LDA predicts that Rb2PtH4 in I4/mmm, no. 139 (lattice fixed to that of K2PtH4) has a calculated band gap of 2.44 eV.
HSE06 predicts that K2PtC2 in P-3m1, no. 164 has a calculated band gap of 1.66 eV.
HSE06 predicts that NaLiSrBr4 in Cm (at 3 GPa) has a calculated band gap of 5.64 eV.
optB88-vdW predicts that MgPbF6 in Fm-3m has a calculated band gap of 2.67 eV.
TASK predicts that delafossite copper gallium oxide in R-3m, no. 166 has a calculated band gap of 1.85 eV. Experiment gives CuGaO2 (R-3m) a band gap of 2.55 eV (powder, optical absorption).
PBEsol predicts that Y2VFeO2Se4 in C2/m has a calculated band gap of 0.00 eV.
HISS+SOC predicts that Mg2Cd3HgTe6 in P3m1, no. 156 has a calculated band gap of 1.24 eV.
r2SCAN-L gives AuAgBr6 in P312 a calculated band gap of 0.00 eV.